Calculated properties

Nb3V (Pmma); GGA-PBE; calculated band gap 0.00 eV
(110) V2FePd surface (P4/mmm), 3.8 Å film; GGA-PBE (remark: doubtful); calculated band gap 0.00 eV
Sb2Te2Se, sheet; HSE06@PBE; calculated band gap 1.32 eV
ScGaS3 (P3m1), sheet, 2 layers; PBE+D3(BJ); calculated band gap 0.00 eV
Ga3NAs2 (I-4m2); PBE+D3(BJ); calculated band gap 0.00 eV
Sn4Hf3GeN8 (Pm); HSE06@PBE; calculated band gap 1.82 eV
(010) Ru5Pt surface (Pmmn), 6.4 Å film; r²SCAN; calculated band gap 0.00 eV
Sc3Al2N5 (Immm); LDA; calculated band gap 0.48 eV
Al2ScGaN4 (Cm); HSE; calculated band gap 3.28 eV
Ge-III; GLLB-SC; calculated band gap 0.70 eV
(11-20) MgZnSe2 surface (P3m1), 6.1 Å film; GGA-PBEsol; calculated band gap 2.49 eV
D1a WNi4; vdW-DF; calculated band gap 0.00 eV
AgSb2AlSe5 (P3m1), sheet, 2 layers; r2SCAN+rVV10; calculated band gap 0.00 eV
VCoSi, (110) film, about 12 Å thick (on the ordered crystal's own axes), with Ti for the outermost Si; r²SCAN; calculated band gap 0.00 eV
Si3GeO8 (C2); GGA-PBEsol; calculated band gap 4.77 eV
(10-10) wurtzite ZnTe surface (P63mc), 7.4 Å film; HSE06@PBE; calculated band gap 2.62 eV [experiment: ZnTe (P63mc): band gap = 2.3 eV (nanostructure, micro-photoluminescence of single nanowires at room temperature)]
(111) cubic K2PtBr6 surface (Fm-3m), 17.3 Å film; PW91; calculated band gap 1.22 eV
(001) CaBi2 surface (Cmcm), 4.5 Å film; LDA; calculated band gap 0.00 eV [experiment: bulk CaBi2 (Cmcm): band gap = 0 eV (a metal, no gap)]
ZrTi3S5O3 (Amm2); GGA-PBE; calculated band gap 0.00 eV
InAlPAs (Pmm2); HSEsol; calculated band gap 1.18 eV
SiSn (P63mc); r2SCANh; calculated band gap 0.92 eV
(110) fcc Ti surface, 5.7 Å film; GGA-PBE; calculated band gap 0.00 eV [experiment: bulk Ti (P63/mmc): band gap = 0 eV (a metal, no gap)]
(100) Nb2W2Mo surface (C2/m), 13.2 Å film; GGA-PBE; calculated band gap 0.00 eV
(001) FeSi-type RuSi surface, 9.5 Å film; GGA-PBE; calculated band gap 0.00 eV [experiment: bulk RuSi (P213): band gap = 0.26 eV (electrical transport)]